Q: What does r²SCAN give for TaNiAl in No. 38?
A: The formation energy per atom is -0.46 eV per atom.

Task: estimate the r²SCAN result for Y2Co2In3 in C2/m.
Answer: formation energy per atom -0.29 eV per atom

Q: What does r²SCAN give for Sc6ZnGa3 in P21/m?
A: The formation energy per atom is -0.48 eV per atom.

Task: estimate the r²SCAN result for SrRh<sub>2</sub>Cu<sub>3</sub> in No. 63.
Answer: formation energy per atom -0.08 eV per atom

Task: estimate the r²SCAN result for Ra<sub>2</sub>PdH<sub>6</sub> in No. 64.
Answer: formation energy per atom -0.51 eV per atom

Task: estimate the r²SCAN result for Mg3HfCo8 in R3m.
Answer: formation energy per atom -0.07 eV per atom

Q: What does r²SCAN give for Cs2PaU3O12 in R-3m?
A: The formation energy per atom is -3.29 eV per atom.

Task: estimate the r²SCAN result for Sc<sub>3</sub>Pt<sub>4</sub>In in No. 166.
Answer: formation energy per atom -1.18 eV per atom

Q: What does r²SCAN+rVV10 give for In3Sb2 in P-3m1?
A: The formation energy per atom is -0.03 eV per atom.

Task: estimate the r²SCAN result for Pd<sub>3</sub>Pb<sub>2</sub>Te<sub>2</sub> in No. 59.
Answer: formation energy per atom -0.41 eV per atom

Task: estimate the r²SCAN result for U<sub>2</sub>Pd<sub>2</sub>Sn in No. 127.
Answer: formation energy per atom -0.51 eV per atom

Q: What does r²SCAN give for KYbO<sub>2</sub> in No. 194?
A: The formation energy per atom is -2.77 eV per atom.

Task: estimate the r²SCAN+rVV10 result for ordered ZrBr<sub>1.5</sub>Cl<sub>1.5</sub> in No. 6.
Answer: formation energy per atom -1.85 eV per atom

Task: estimate the r²SCAN+U+rVV10 result for HgVCl<sub>2</sub> in No. 164.
Answer: formation energy per atom -1.16 eV per atom

Q: What does r²SCAN give for BaSrPd in No. 216?
A: The formation energy per atom is -0.40 eV per atom.

Q: What does r²SCAN+U give for Sr2CoO4 in Cmce?
A: The formation energy per atom is -2.28 eV per atom.

Task: estimate the r²SCAN result for Ru5GaGe4 in P4/mmm.
Answer: formation energy per atom -0.26 eV per atom

Q: What does r²SCAN+rVV10 give for GaGeBr3 in Cmcm?
A: The formation energy per atom is -0.53 eV per atom.

Q: What does r²SCAN give for RbAu(SeO<sub>4</sub>)<sub>2</sub> in No. 2?
A: The formation energy per atom is -0.78 eV per atom.

Q: What does r²SCAN give for LaNiAuAl<sub>2</sub> in No. 129?
A: The formation energy per atom is -0.69 eV per atom.

Task: estimate the r²SCAN result for Y<sub>2</sub>IrPt<sub>3</sub>Si<sub>4</sub> in No. 115.
Answer: formation energy per atom -1.17 eV per atom

Q: What does r²SCAN+U give for monophosphate tungsten bronze W<sub>4</sub>O<sub>10</sub>(PO<sub>4</sub>)?
A: The formation energy per atom is -2.26 eV per atom.

Task: estimate the r²SCAN result for monazite EuPO<sub>4</sub>.
Answer: formation energy per atom -2.97 eV per atom
Experiment gives it a formation enthalpy of -1870 kJ/mol, or -3.231 eV/atom (powder, 298 K, oxide melt solution calorimetry).

Task: estimate the r²SCAN+rVV10 result for CH<sub>5</sub>ClNO<sub>3</sub>PZn in No. 14.
Answer: formation energy per atom -1.11 eV per atom